Computed values

delafossite CuInO2 [R-3m] by AM05 → theoretical widest gap near the Fermi level 0.268 eV, theoretical gap between filled and empty levels 0.268 eV
Ba3Ti2SnO9 [P-3m1], neutral O vacancy (next to 1 Sn and 1 Ti), 30-atom cell by MS-B86bl → theoretical widest gap near the Fermi level 1.785 eV, theoretical gap between filled and empty levels 1.785 eV
CdSnPAs [I212121], Sb substituting for As, 1 in 8 by HSE06 → theoretical widest gap near the Fermi level 0.656 eV, theoretical gap between filled and empty levels 0.656 eV
Ag2SbAlTe4 [I-4] by r2SCAN+rVV10 → theoretical widest gap near the Fermi level 0.828 eV, theoretical gap between filled and empty levels 0.828 eV
SnGaMgN3 [Cc], Mg_Sn[0] center, 36-atom supercell by HSE06 → theoretical widest gap near the Fermi level 1.199 eV, theoretical gap between filled and empty levels 0.935 eV, net spin moment of the cell 2 μB, largest spin moment on one atom 0.653 μB
ZnMgO2 [P4/nmm], Al_Zn center, 1 in every 8 substituted by HSE06 → theoretical widest gap near the Fermi level 3.380 eV, theoretical gap between filled and empty levels 0.000 eV; vs experiment: Mg0.5Zn0.5O (alloy): band gap = 4.5 eV (film, metastable solid solution)
TlGe3SbTe5 [Cm], Bi_Te center (site 3 of 5), 1 in every 15 substituted by LDA → theoretical widest gap near the Fermi level 0.248 eV, theoretical gap between filled and empty levels 0.000 eV
KGeF2Cl [P2_1/m], V_F[0] center, 40-atom supercell by DD-PBE0 (remark: doubtful) → theoretical widest gap near the Fermi level 3.319 eV
ZnMg5O6 [R32], In_Zn center, 1 in every 4 substituted by HSE06 → theoretical widest gap near the Fermi level 3.929 eV, theoretical gap between filled and empty levels 0.000 eV
β-Si3N4, Pt_Si center, 1 in every 18 substituted by r²SCAN → theoretical widest gap near the Fermi level 2.356 eV, theoretical gap between filled and empty levels 0.605 eV; vs experiment: undoped Si3N4 (amorphous): band gap = 4.8 eV (photoelectron spectroscopy)
Ca6Sn2NF [Fm-3m], neutral Ca interstitial, 30-atom cell by HSEsol (remark: doubtful: the moment doesn't fit the electron count, so bands are partly filled on this k-mesh) → theoretical widest gap near the Fermi level 0.359 eV, theoretical gap between filled and empty levels 0.000 eV, net spin moment of the cell 1 μB, largest spin moment on one atom 0.111 μB
Ge5Si7 [Pm], C substituting for Ge (site 1 of 5), 1 in 10 by HSE06 → theoretical widest gap near the Fermi level 0.750 eV, theoretical gap between filled and empty levels 0.750 eV
Cd5ZnS2Se4 [Cm], neutral Zn interstitial, 36-atom cell by optB88-vdW → theoretical widest gap near the Fermi level 0.220 eV, theoretical gap between filled and empty levels 0.000 eV
Al4Ga2InP7 [Imm2], Ga_P[0] center (site 2 of 7), 28-atom supercell by r²SCAN (remark: doubtful: the moment doesn't fit the electron count, so bands are partly filled on this k-mesh) → theoretical widest gap near the Fermi level 0.504 eV, theoretical gap between filled and empty levels 0.000 eV
Zn2Cd2S3Te [R3m], Se_Te center, 1 in every 4 substituted by B3LYP → theoretical widest gap near the Fermi level 1.073 eV, theoretical gap between filled and empty levels 1.073 eV
Zn3HgSeTe3 [Amm2], Ga_Zn center (next to 1 Se and 3 Te), 1 in every 12 substituted by r2SCAN+D3(BJ)-ATM → theoretical widest gap near the Fermi level 0.279 eV, theoretical gap between filled and empty levels 0.000 eV
SnZrSe4 [I-4], Ga_Sn center, 1 in every 5 substituted by r²SCAN → theoretical widest gap near the Fermi level 1.264 eV, theoretical gap between filled and empty levels 0.000 eV
SnHfZn4O8 [P2/m], O_i[0] center, 28-atom supercell by HSE06 → theoretical widest gap near the Fermi level 3.287 eV, theoretical gap between filled and empty levels 3.287 eV
cotunnite HfO2 [Pnma] by GW (G0W0@r2SCAN) → theoretical widest gap near the Fermi level 4.888 eV, theoretical gap between filled and empty levels 4.888 eV; vs experiment: HfO2 (monoclinic, P21/c): band gap = 5.8 eV
GaBaNaF6 [P312], Ga_i[0] center, 27-atom supercell by HISS → theoretical widest gap near the Fermi level 2.728 eV, theoretical gap between filled and empty levels 2.203 eV, net spin moment of the cell 1 μB, largest spin moment on one atom 0.146 μB
2H-SiC, H_Si center, 1 in every 24 substituted by r²SCAN → theoretical widest gap near the Fermi level 1.322 eV, theoretical gap between filled and empty levels 0.063 eV; vs experiment: undoped SiC (2H, P63mc): band gap = 3.33 eV (indirect)
TiGeO4 [Pmmm], Hf_Ti center (site 1 of 2), 1 in every 8 substituted by MGGAC → theoretical widest gap near the Fermi level 2.195 eV, theoretical gap between filled and empty levels 2.195 eV
Hg2Zn6SeS7 [Pm], far pair by r²SCAN → theoretical widest gap near the Fermi level 1.532 eV, theoretical gap between filled and empty levels 1.532 eV
MnPS3 [C2/m] by HSE03 → theoretical widest gap near the Fermi level 2.741 eV, theoretical gap between filled and empty levels 2.741 eV, largest spin moment on one atom 4.454 μB; vs experiment: band gap = 3.0 eV, ordered moment = 4.43 μB (monoclinic layered, antiferromagnetic, for Mn, neutron powder diffraction)
SrSnGeO5 [C2/c] by HSE06 → theoretical widest gap near the Fermi level 4.320 eV, theoretical gap between filled and empty levels 4.320 eV
Mo5S3Se7 [Cm], Se_i[0] center, 45-atom supercell by HISS → theoretical widest gap near the Fermi level 1.516 eV, theoretical gap between filled and empty levels 1.516 eV
HfGeO4 [P-421m] by HSE06 → theoretical widest gap near the Fermi level 4.421 eV, theoretical gap between filled and empty levels 4.421 eV
Al5Ga5CdO16 [Cm] by r2SCAN+D3(BJ) → theoretical widest gap near the Fermi level 3.286 eV, theoretical gap between filled and empty levels 3.286 eV
Mo3WSe4Te4 [Pmm2], Ta_Mo center (site 3 of 3), 1 in every 6 substituted by HSE06 (remark: doubtful: the run may have ended in a false, metastable or unconverged electronic or spin state) → theoretical widest gap near the Fermi level 0.805 eV, theoretical gap between filled and empty levels 0.000 eV, net spin moment of the cell 0.500 μB, largest spin moment on one atom 0.183 μB
BaGeP2 [I-42d] by HSE06 → theoretical widest gap near the Fermi level 1.183 eV, theoretical gap between filled and empty levels 1.183 eV
M'-TaGdO4, La_Gd center, 1 in every 4 substituted by HSE06 → theoretical widest gap near the Fermi level 5.607 eV, theoretical gap between filled and empty levels 5.607 eV, net spin moment of the cell 21 μB, largest spin moment on one atom 6.844 μB
Ga2In2BAs5 [Cm] by HSE06 → theoretical widest gap near the Fermi level 0.835 eV, theoretical gap between filled and empty levels 0.835 eV